Calculations on Hf3SnO8 (C222) with LAK yield a ΔEf of -3.4 eV per atom.
Calculations on Sb2Te3 (R-3m) with r²SCAN+D4 yield a volume per atom of 33 Å³/atom. Experimentally, Sb2Te3 (R-3m) has a volume of 31.97 Å³/atom (302 K, diffraction).
Calculations on ordered Hg0.5Cd0.5S0.5Te0.5 (P-4m2) with DFT (r2SCAN) (remark: without LO-TO splitting) yield a highest-frequency Γ mode without LO–TO splitting of 246 1/cm.
With MACE-MPA-0 (machine-learned potential), we obtain for ordered Cs0.5Li0.5TaO3 (Amm2) a minimum optical phonon frequency ω_min at the Γ point (imaginary modes negative) of -113.0 1/cm.
With LAK, we obtain for ordered In0.6Al0.4Sb (I-4m2) a volume per atom of 35 Å³/atom.
Calculations on rock-salt ZnS (Fm-3m) with optB88-vdW (remark: doubtful: it includes the strain energy of another functional's geometry) yield a ΔEf of -0.8 eV per atom. As measured, ZnS (cubic, F-43m) has a formation enthalpy of -205.2 kJ/mol (298 K).
Calculations on B2 ScRu (Pm-3m) (under 2 GPa) with DFT-PBEsol yield a density of electronic states g(E) within roughly 0.2 eV on either side of the Fermi level of 0.913 states/eV per atom, an average vF of 5.208 10⁵ m/s and a melting temperature of 1969 K. When ScRu (Pm-3m) at ambient pressure is measured, the melting point is 2033 K (thermal analysis and Pirani-Alterthum method).
Calculations on Zn2SO (Cm) (+3% shear strain between [001] and [100]) with DFT-PBE yield a harmonic mean of the directional hole effective masses of 0.457 m₀.
With PBE+D3, we obtain for ordered Ga0.5Al0.5Bi (P3m1) (remark: without LO-TO splitting) a highest-frequency Γ mode without LO–TO splitting of 281 1/cm.
With PBE+U, we obtain for K3VO3F2 (Fmm2) a volume per atom of 18 Å³/atom.
With AM05, we obtain for ordered Mg0.5Cd0.5Ga2O4 (F-43m) (-1% [110] uniaxial strain) a theoretical minimum direct band gap of 2.329 eV.
With MACE-MPA-0 (machine-learned potential), we obtain for ordered MgSn0.5Ge0.5O3 (R3) a volume per atom of 11 Å³/atom.
Calculations on Fe4Pt3Pd (Cmmm) (+1% (010) biaxial strain) with EAM (force field) yield a volume per atom of 13 Å³/atom.
With DFT (LDA), we obtain for In2GaTe2Se (P3m1) (-4.5% biaxial strain in the (0001) plane) a density of electronic states g(E) within roughly 0.2 eV on either side of the Fermi level of 0.398 states/eV per atom.
With PBE0@PBE, we obtain for GeSi5N8 (Pm) a theoretical band-gap energy of 6.2 eV.
Calculations on ZrPtS2Se2 (C2/m) (-1% (100) biaxial strain) with DFT (LDA) yield a volume per atom of 20 Å³/atom.
Calculations on ordered In0.5Ga0.5Sb0.75P0.25 (R3m) (+4.5% [11-20] uniaxial strain) with PBE0 (remark: doubtful: it includes the strain energy of another functional's geometry) yield an energy relative to the unstrained structure of 16.42 meV atom⁻¹.
With PET-OMat-S (machine-learned potential), we obtain for ordered Sn2.5Ge0.5C2 (Imm2) a ΔEf of 0.7 eV per atom.
Calculations on AuAlSe2 (Pmn21) (+2.4% uniaxial strain along [100], other dimensions held) with rVV10 yield a theoretical minimum direct band gap of 0.396 eV.
Calculations on ordered AgTa0.5Nb0.5O3 (R3) (+1% (0001) biaxial strain) with DFT (r2SCAN) yield a theoretical band-gap energy of 2.1 eV.
Calculations on SrCu2O2 (I4_1/amd) (-1% (110) biaxial strain) with PET-OMat-S (machine-learned potential) yield an energy relative to the unstrained structure of 1.273 meV atom⁻¹ and an average in-plane stress (σxx + σyy)/2 (tensile > 0) of -1.395 GPa.
Calculations on TiGe (P6_3/mmc) with MACE-MPA-0 (machine-learned potential) yield a volume per atom of 22 Å³/atom.
With GFN1-xTB (tight binding), we obtain for PbSi5C6 (Cm) an electron effective mass of 0.40 m₀.
With PBE+D3(BJ), we obtain for CdSnO3 (Pnma) an electron effective mass of 0.16 m₀.
Calculations on Mg4SeTe3 (P3m1) (+1.5% biaxial strain in the (0001) plane) with PET-OMat-S (machine-learned potential) yield a volume per atom of 33 Å³/atom.
With rigid-ion Morse (force field), we obtain for Mg2SiO4 (P-3m1) (-1% [0001] uniaxial strain) a minimum optical phonon frequency ω_min at the Γ point (imaginary modes negative) of 115.5 1/cm.
Calculations on NaBiS2 (R-3m) (+1.6% (0001) biaxial strain) with HSE06@PBE yield a theoretical band-gap energy of 2.0 eV. In experiments on NaBiS2 (alloy, Fm-3m), the band gap is 1.4 eV (nanostructure, optical absorption).
With DFT-PBEsol, we obtain for Ba2ZrPbO6 (P4/mmm) a ΔEf of -2.6 eV per atom.
Calculations on PbFe2SnO6 (R3) with PBE+U yield a largest atomic spin magnetic moment of 4.143 μ_B.
With DFT-PBE, we obtain for BaFeRhGe9 (C2/c) a magnetic moment of 0.0 μB per atom.
With SevenNet-0+D3(BJ) (machine-learned potential), we obtain for NaMgHI2 (P2/m) a minimum optical phonon frequency ω_min at the Γ point (imaginary modes negative) of 40.39 1/cm.
Calculations on SrZn2Ge2 (I4/mmm) with DFT (r2SCAN) yield a density of electronic states g(E) within roughly 0.2 eV on either side of the Fermi level of 0.178 states/eV per atom.